Simulation summary

We ran rSCAN on TiMoSiGe (space group No. 156) ((1,1) superlattice) and found that its density of states N(E) averaged over approximately EF ± 0.4 eV is 0.572 states/eV per atom.
We ran PBEsol on Cu2OSe (space group No. 5) and found that its density of states N(E) averaged over approximately EF ± 0.4 eV is 0.400 states/eV per atom.
We ran MS2 on Hf2Zr2CN3 (space group C2/m) (2 + 2 superlattice) and found that its density of states N(E) averaged over approximately EF ± 0.4 eV is 0.274 states/eV per atom.
We ran r²SCAN on CoNiCu (space group No. 44) and found that its density of states N(E) averaged over approximately EF ± 0.4 eV is 0.873 states/eV per atom, its electron spin polarization in an energy window around EF is -67.88 % and its largest single-site spin moment (m_max) is 1.953 μ_B.
We ran PBEsol on Zr2CN (space group P-3m1) (3 + 3 superlattice) and found that its density of states N(E) averaged over approximately EF ± 0.4 eV is 0.258 states/eV per atom.
We ran PBE on MnCoRu2O6 (space group No. 146) ((1,1) superlattice) (remark: not the ground state; doubtful) and found that its density of states N(E) averaged over approximately EF ± 0.4 eV is 0.712 states/eV per atom, its electron spin polarization in an energy window around EF is 11.61 % and its largest single-site spin moment (m_max) is 2.556 μ_B.
When SrCo2As2 (space group No. 139) is calculated with LDA, the density of states N(E) averaged over approximately EF ± 0.4 eV is 0.802 states/eV per atom, the electron spin polarization in an energy window around EF is 10.62 % and the largest single-site spin moment (m_max) is 0.456 μ_B.
We ran PBEsol on Co2Pt2CuNi (space group No. 25) ((1,1) superlattice) (remark: doubtful: the average over energy may be far from the value at the Fermi level itself, and can even change the other way) and found that its density of states N(E) averaged over approximately EF ± 0.4 eV is 1.056 states/eV per atom.
We ran PBE on CoPdPtNi2 (space group No. 7) ((2,2) superlattice) and found that its density of states N(E) averaged over approximately EF ± 0.4 eV is 1.265 states/eV per atom, its electron spin polarization in an energy window around EF is -60.96 % and its largest single-site spin moment (m_max) is 1.825 μ_B.
We ran PBE on TmFe2Ge2 (space group No. 139) (remark: doubtful: the run may have ended in a false, metastable or unconverged electronic or spin state) and found that its density of states N(E) averaged over approximately EF ± 0.4 eV is 2.446 states/eV per atom, its electron spin polarization in an energy window around EF is -77.21 % and its largest single-site spin moment (m_max) is 1.295 μ_B.
We ran PBEsol on Zr2NbNiSi4 (space group No. 6) and found that its density of states N(E) averaged over approximately EF ± 0.4 eV is 0.468 states/eV per atom.
When Al6SnAu (space group No. 129) ((2,2) superlattice) is calculated with PBEsol (remark: doubtful: the k-mesh, or the interpolation on it, may be too coarse), the density of states N(E) averaged over approximately EF ± 0.4 eV is 0.420 states/eV per atom.
When WMoCo3Ni3 (space group No. 187) ((1,1) superlattice) is calculated with LDA, the density of states N(E) averaged over approximately EF ± 0.4 eV is 0.943 states/eV per atom.
We ran SCAN on Cd2AsH (space group No. 123) and found that its density of states N(E) averaged over approximately EF ± 0.4 eV is 0.214 states/eV per atom.
We ran PBE on Pt2GeSi (space group No. 31) and found that its density of states N(E) averaged over approximately EF ± 0.4 eV is 0.268 states/eV per atom.
When Mn2Cd2AsPI2 (space group No. 156) ((2,2) superlattice) is calculated with PBEsol (remark: doubtful: differences from other cells or methods may come from unequal k-meshes, smearings or other settings), the density of states N(E) averaged over approximately EF ± 0.4 eV is 0.431 states/eV per atom, the electron spin polarization in an energy window around EF is -13.78 % and the largest single-site spin moment (m_max) is 4.096 μ_B.
When Mn6AgZnN2 (space group No. 123) is calculated with r²SCAN, the density of states N(E) averaged over approximately EF ± 0.4 eV is 0.343 states/eV per atom, the electron spin polarization in an energy window around EF is -20.16 % and the largest single-site spin moment (m_max) is 3.149 μ_B.
When HfZrC2 (space group No. 187) is calculated with r²SCAN, the density of states N(E) averaged over approximately EF ± 0.4 eV is 0.166 states/eV per atom.
We ran PBEsol on Ag2CoSn (space group No. 6) and found that its density of states N(E) averaged over approximately EF ± 0.4 eV is 0.767 states/eV per atom, its electron spin polarization in an energy window around EF is -54.71 % and its largest single-site spin moment (m_max) is 1.404 μ_B.
When Ni2Pd2SiGe3 (space group No. 6) ((1,1) superlattice) is calculated with PBEsol, the density of states N(E) averaged over approximately EF ± 0.4 eV is 0.312 states/eV per atom.
When Ti2Cr2CN3 (space group No. 65) ((1,1) superlattice) is calculated with LDA, the density of states N(E) averaged over approximately EF ± 0.4 eV is 0.642 states/eV per atom, the electron spin polarization in an energy window around EF is 19.53 % and the largest single-site spin moment (m_max) is 1.207 μ_B.
When B1 hafnium nitride is calculated with r²SCAN, the density of states N(E) averaged over approximately EF ± 0.4 eV is 0.292 states/eV per atom, the G_VRH is 167.9 GPa, the Young's modulus E in the Hill approximation is 420.8 GPa, the elastic constant C11 is 614.3 GPa, the elastic constant C12 is 118.1 GPa and the elastic constant C44 is 128.7 GPa. Experimentally, it has a shear modulus of 202 GPa (cubic), a Young's modulus of 498 GPa (rock salt, orientation average from single-crystal elastic constants), a C11 of 679 GPa (295 K, neutron scattering), a C12 of 119 GPa (295 K, neutron scattering) and a C44 of 150 GPa (rock salt).
We ran revPBE on ZrNbN2 (space group No. 123) and found that its density of states N(E) averaged over approximately EF ± 0.4 eV is 0.450 states/eV per atom.
We ran LDA on Ni4GeSi3 (space group No. 6) and found that its density of states N(E) averaged over approximately EF ± 0.4 eV is 0.281 states/eV per atom.
When SrCaCo2O4 (space group No. 123) ((2,2) superlattice) is calculated with BLYP, the density of states N(E) averaged over approximately EF ± 0.4 eV is 0.707 states/eV per atom, the electron spin polarization in an energy window around EF is -76.73 % and the largest single-site spin moment (m_max) is 1.908 μ_B.
When LaPd2Ga2 (space group No. 129) is calculated with rVV10, the density of states N(E) averaged over approximately EF ± 0.4 eV is 0.701 states/eV per atom.
When Ag (space group Fm-3m) is calculated with PBEsol (remark: doubtful), the density of states N(E) averaged over approximately EF ± 0.4 eV is 0.262 states/eV per atom.
We ran PBE on TaCo2Al (space group No. 123) and found that its density of states N(E) averaged over approximately EF ± 0.4 eV is 0.757 states/eV per atom.
We ran AM05 on IrNi2Cu3 (space group No. 156) and found that its density of states N(E) averaged over approximately EF ± 0.4 eV is 1.022 states/eV per atom, its electron spin polarization in an energy window around EF is -26.79 % and its largest single-site spin moment (m_max) is 0.627 μ_B.
We ran r²SCAN on PdPtCd4Zn2 (space group No. 25) ((2,2) superlattice) and found that its density of states N(E) averaged over approximately EF ± 0.4 eV is 0.300 states/eV per atom.
When Cu4CoNiSn2 (space group No. 38) ((1,1) superlattice) is calculated with r²SCAN, the density of states N(E) averaged over approximately EF ± 0.4 eV is 0.551 states/eV per atom.
We ran PBEsol on HfVAl2Sb2 (space group No. 22) and found that its density of states N(E) averaged over approximately EF ± 0.4 eV is 0.491 states/eV per atom.